DFT results

The (001) surface plane of tetragonal YTiSi [P4/nmm, No. 129] was studied in DFT-r2SCAN, where its work function equals 2.79 eV. Within r2SCAN+rVV10, D022 TaAl₃ is found to have a volume per atom of 15.6 Å3/atom. As measured, it has a volume of 15.75 Å³/atom (293 K, diffraction).